First-principles data

According to LDA, fcc iridium (uniaxially strained by -2.25% along [111]) has an electronic density of states near the Fermi level (within about 0.2 eV) of 0.895 states/eV per atom, a Fermi velocity averaged over the Fermi surface of 8.016 10⁵ m/s, a ħω_p (directional average) of 10.92 eV, an ab-plane unscreened plasma frequency of 10.93 eV, a Drude plasma energy ħω_p along the c axis of 10.88 eV and a direction-averaged ρλ of 3.639 10⁻¹⁶ Ω m². Measurements on Ir (Fm-3m) find a product of resistivity and mean free path of 3.8 10⁻¹⁶ Ω m² (film, 295 K, by Fuchs' model, Fuchs-Sondheimer fit of resistivity against thickness).

According to PBEsol, CoPdCu (Imm2, orthorhombic) has a heat of formation of 0.09 eV per atom.

At the SCAN level, zinc-blende cadmium monoxide (at a pressure of 3 GPa) shows a volume of 15.8 Å³ per atom. Experiment gives CdO (Fm-3m) at ambient pressure a volume of 12.95 Å³/atom (diffraction).

According to r2SCAN, ordered ZnTe₀.₂₅S₀.₇₅ (P6₃mc, hexagonal) has a me* of 0.19 m_e.

At the r2SCAN+SOC level, VTa₂W₃ (P4/mmm, tetragonal) (at the lattice parameters of TiTa₂W₃) shows a theoretical band gap Eg of 0.00 eV.

At the HSE06 level, Cd₄Hg₂Se₄TeS (Cm, monoclinic) shows a theoretical band gap Eg of 0.68 eV.

According to EAM (force field), TaNi₄ (I4/m, tetragonal) has an elastic constant C44 of 117.0 GPa, a VRH Poisson's ratio of 0.322, a polycrystalline longitudinal elastic wave velocity vl of 5.205 km s⁻¹, a polycrystalline transverse sound velocity of 2.667 km s⁻¹ and a Debye temperature from elastic constants of 392.1 K.

According to r2SCAN, LaCuSi (P6₃/mmc, hexagonal) (uniaxially strained by -1.5% along [112̄0]) (remark: without LO-TO splitting) has an ω_max(Γ) of 294 cm-1.

At the r2SCAN+rVV10 level, SnGe3O4 (I4mm) shows a maximum phonon frequency at Γ (simulation cell) of 573.6 cm-1.

According to r2SCAN, Ca₂HgCuP₂ (P6̄m2, hexagonal) has a heat of formation of -0.68 eV per atom.

At the PBEsol level, LiCaBi (P6₃mc, hexagonal) (remark: doubtful) shows a direction-averaged optical dielectric constant of 8.748, a Tr(κL)/3 at room temperature of 3.641 W/m-K, an in-plane (⊥ c) lattice thermal conductivity at room temperature of 3.846 W/m-K, a c-axis lattice thermal conductivity at room temperature of 3.229 W/m-K, a Tr(κL)/3 at room temperature with zero isotopic mass variance of 3.667 W/m-K and an isotropically averaged refractive index n(λ → ∞) of 2.958.

At the GLLB-SC level, BiGaF₆ (R3̄, rhombohedral) (under biaxial strain of -1% in the (112̄0) plane) shows a theoretical smallest valence-to-conduction band gap at the same k-point of 7.900 eV.

According to HSEsol, BaPtSn (P6̄m2, hexagonal) has an electronic density of states near the Fermi level (within about 0.4 eV) of 0.666 states/eV per atom.

At the HSE06 level, ordered Mg₀.₄Zn₀.₆O (R3m, rhombohedral) shows a volume of 11.9 Å³ per atom.

According to r2SCAN, W₂Cu (Fmmm, orthorhombic) has a volume of 14.7 Å³ per atom.

At the r2SCAN level, Ba₂SnPbO₆ (C2/m, monoclinic) (remark: doubtful: the cell and its end members may not have kept one structure) shows an excess enthalpy over a mechanical mixture of Imma BaPbO₃ and Imma BaSnO₃ of 7.901 meV atom⁻¹.

At the HSE06 level, Ga4TeSe5 (P1) shows a theoretical band gap Eg of 1.59 eV.

According to LDA, AgInTe2 (R3m) has an electronic density of states near the Fermi level (within about 0.2 eV) of 0.199 states/eV per atom and a Fermi velocity averaged over the Fermi surface of 3.470 10⁵ m/s.

At the r2SCAN+rVV10 level, MnNi₂O₆ (P3̄1m, trigonal) (remark: doubtful) shows a lattice parameter c of 4.393 Å.

At the LAK level, LiHfIrGe (F4̄3m, cubic) shows a theoretical band gap Eg of 1.68 eV.

According to LAK, La₃AlO (Pm3̄m, cubic) (sheared by +1.12% between the [110] and [001] axes) has an electronic density of states near the Fermi level (within about 0.2 eV) of 0.586 states/eV per atom, an E_strained − E_unstrained of 0.376 meV atom⁻¹ and a shear stress τ of 0.416 GPa.

At the PET-OMAD-S (machine-learned potential) level, Ti3GaC (Pm-3m) shows a bulk modulus B0 of 147 GPa.

According to HSEsol, Ca2TeCl2 (P-3m1) (on the lattice of Sr2TeCl2) has a theoretical smallest valence-to-conduction band gap at the same k-point of 3.519 eV.

According to PET-MAD-S 1.6 (machine-learned potential), ordered Ac₂Se₁.₅S₀.₅Te (Cm, monoclinic) (uniaxial ε_[010] = +1%, ε⊥ = 0) has an E_strained − E_unstrained of 0.908 meV atom⁻¹ and a uniaxial stress (tension positive) of 0.654 GPa.

At the LDA level, PdCu₂Sn₂ (P6̄m2, hexagonal) (remark: without LO-TO splitting) shows an ω_max(Γ) of 247 cm-1.

At the mBEEF level, In2GaP3 (I-4m2) shows a volume of 23.9 Å³ per atom.

According to r2SCAN+D3(BJ), ordered Cs₂NaAs₀.₅P₀.₅ (P6̄m2, hexagonal) (remark: doubtful: it includes the strain energy of another functional's geometry) has a heat of formation of -0.43 eV per atom.

According to r2SCAN, MgZn₅S₅Se (Cm, monoclinic) has a unit-cell edge length a of 16.89 Å, a b of 3.875 Å, a lattice parameter c of 7.747 Å, a mass density of 3.972 g/cm³, an avg. NN distance rNN of 2.354 Å and an interaxial angle β in the conventional cell of 103.2 degrees.

According to TM, C11b Cr2Al (I4/mmm) (+0.8% biaxial strain in the (110) plane) has a volume of 12.3 Å³ per atom.

At the HSE06 level, KAg₂YCl₆ (R3̄, rhombohedral) shows a heat of formation of -1.69 eV per atom.

According to r2SCAN+rVV10, Cd2Si2P3Sb (C2) (remark: doubtful: it includes the strain energy of another functional's geometry) has a heat of formation of -0.15 eV per atom.

According to HSE06, Cu (copper) (Fm3̄m, cubic) (sheared by +1.8% between the [001] and [110] axes) has a theoretical band gap Eg of 0.00 eV. In experiments on unstrained Cu (Fm-3m), the band gap is 0 eV (a metal, no gap).